Phosphorus on the nitrogen site (P_N) in Sr4N2BrI (R-3m, No. 166) (substituted fraction x = 1/8) was studied in HSEsol, where its calculated max. energy gap near EF equals 2.548 eV and its calculated energy separation between the highest filled and lowest empty states equals 2.548 eV.
Within PBE0-1/3, Ca substituting for Pb (3-fold site) in Pb3O4 (P42/mbc) (1 in 12) (remark: doubtful: differences from other cells or methods may come from unequal k-meshes, smearings or other settings) is found to have a calculated max. energy gap near EF of 3.255 eV and a calculated energy separation between the highest filled and lowest empty states of 3.255 eV. Experiment gives undoped Pb3O4 (P42/mbc) a band gap of 2.1 eV (diffuse reflectance spectroscopy).
Within EV93, lutetium titanate (C2/m, No. 12) is found to have a calculated max. energy gap near EF of 3.852 eV and a calculated energy separation between the highest filled and lowest empty states of 3.852 eV.
Within HSE06, a neutral barium monovacancy (V_Ba) in BaAu2O2 (I41/amd, No. 141) (periodic cell with 30 atoms) is found to have a calculated max. energy gap near EF of 2.334 eV and a calculated energy separation between the highest filled and lowest empty states of 0.051 eV.
ZrSSe (P3m1, No. 156) was studied in HSE06+D3(BJ), where its calculated max. energy gap near EF equals 0.814 eV and its calculated energy separation between the highest filled and lowest empty states equals 0.814 eV. In experiments on ZrSSe (alloy, P-3m1), the band gap is 1.32 eV (optical absorption).
In5AlP6 (C2, No. 5) was studied in r²SCAN+D4, where its calculated max. energy gap near EF equals 1.493 eV and its calculated energy separation between the highest filled and lowest empty states equals 1.493 eV.
Within r²SCAN0, phosphorus on the oxygen site (P_O) (site 2 of 2) in NaZnSO4F (C2/c, No. 15) (substituted fraction x = 1/16) is found to have a calculated max. energy gap near EF of 3.572 eV, a calculated energy separation between the highest filled and lowest empty states of 3.572 eV, a net spin magnetization integrated over the cell of 1 μB and a max. atomic spin moment ms of 0.408 μB.
monoclinic strontium orthosilicate was studied in PBEsol+D3, where its calculated max. energy gap near EF equals 4.534 eV and its calculated energy separation between the highest filled and lowest empty states equals 4.534 eV.
A neutral native lutetium interstitial (Lu_i) in Ra2LuSbO6 (Fm-3m, No. 225) (periodic cell with 30 atoms) was studied in HSE06, where its calculated max. energy gap near EF equals 2.919 eV, its calculated energy separation between the highest filled and lowest empty states equals 0.000 eV and its max. atomic spin moment ms equals 0.089 μB.
Ruddlesden-Popper strontium orthotitanate (I4/mmm, No. 139) was studied in TASK, where its calculated max. energy gap near EF equals 2.857 eV and its calculated energy separation between the highest filled and lowest empty states equals 2.857 eV. In the lab, Sr2TiO4 (I4/mmm) shows a band gap of 3.52 eV (powder, 295 K, diffuse reflectance).
SrCa5Te6 (C2/m) was studied in TASK, where its calculated max. energy gap near EF equals 2.844 eV and its calculated energy separation between the highest filled and lowest empty states equals 2.844 eV.
Within HSE06, zinc on the gallium site (Zn_Ga) (site 2 of 2) in In3GaO6 (R-3, No. 148) (substituted fraction x = 1/4) is found to have a calculated max. energy gap near EF of 2.163 eV, a calculated energy separation between the highest filled and lowest empty states of 0.483 eV, a net spin magnetization integrated over the cell of 1 μB and a max. atomic spin moment ms of 0.113 μB.
Within r²SCAN+rVV10, zinc on the mercury site (Zn_Hg) in mercury(II) cyanamide (P21/c, No. 14) (25% Zn doping) is found to have a calculated max. energy gap near EF of 2.119 eV and a calculated energy separation between the highest filled and lowest empty states of 2.119 eV.
Within HSE06, germanium on the gallium site (Ge_Ga) (site 2 of 2) in defect chalcopyrite manganese gallium selenide (10% Ge doping) is found to have a calculated max. energy gap near EF of 1.054 eV, a calculated energy separation between the highest filled and lowest empty states of 0.933 eV, a net spin magnetization integrated over the cell of 24 μB and a max. atomic spin moment ms of 4.472 μB. In experiments on MnGa2Se4 (I-4), the optical gap is 2.5 eV (at 298 K, from a Tauc plot of absorption, on a single crystal).
Within CAM-B3LYP, MgH4O2At2 (C2/m, No. 12) is found to have a calculated max. energy gap near EF of 6.336 eV and a calculated energy separation between the highest filled and lowest empty states of 6.336 eV.
Within PBEsol, InAlP2 (Cm) is found to have a calculated max. energy gap near EF of 1.431 eV and a calculated energy separation between the highest filled and lowest empty states of 1.431 eV. In experiments on Al0.5In0.5P (alloy, F-43m), the smallest direct gap is 2.61 eV (film, 6e+17 carriers per cm³, p-type cladding layer in laser structure, photoreflectance).
Neutral antisite silver on the rubidium sublattice (Ag_Rb) in RbAg3Se2 (C2/m, No. 12) (periodic cell with 36 atoms) was studied in HSE06, where its calculated max. energy gap near EF equals 0.641 eV and its calculated energy separation between the highest filled and lowest empty states equals 0.641 eV.
A neutral oxygen monovacancy (V_O) (3-fold site) in β-LFP (periodic cell with 28 atoms) was studied in TM, where its calculated max. energy gap near EF equals 0.896 eV and its calculated energy separation between the highest filled and lowest empty states equals 0.896 eV.
Within r2SCAN, barium manganese tungstate (I4/mmm, No. 139) (remark: not the ground state; doubtful) is found to have a calculated max. energy gap near EF of 0.979 eV.
Within HSE06, MgTaRuIr (F-43m) is found to have a calculated max. energy gap near EF of 0.442 eV and a calculated energy separation between the highest filled and lowest empty states of 0.442 eV.
P substituting for O (next to 4 Zn) in MgZn7O8 (I-42m) (1 in 16) was studied in HSE03 (remark: doubtful), where its calculated max. energy gap near EF equals 0.447 eV, its net spin magnetization integrated over the cell equals 1 μB and its max. atomic spin moment ms equals 0.299 μB.
Within HSE06, a neutral oxygen monovacancy (V_O) (site 1 of 2) in LuH2O2Cl (P21/m, No. 11) (periodic cell with 24 atoms) is found to have a calculated max. energy gap near EF of 5.989 eV and a calculated energy separation between the highest filled and lowest empty states of 5.989 eV.
Within r²SCAN+SOC, LiPbBr3 (P21/m) is found to have a calculated max. energy gap near EF of 2.775 eV and a calculated energy separation between the highest filled and lowest empty states of 2.775 eV.
Ti substituting for Sc (site 2 of 3) in Sc3InAl2N6 (Pm) (1 in 6) was studied in HSE06, where its calculated max. energy gap near EF equals 1.554 eV and its calculated energy separation between the highest filled and lowest empty states equals 0.000 eV.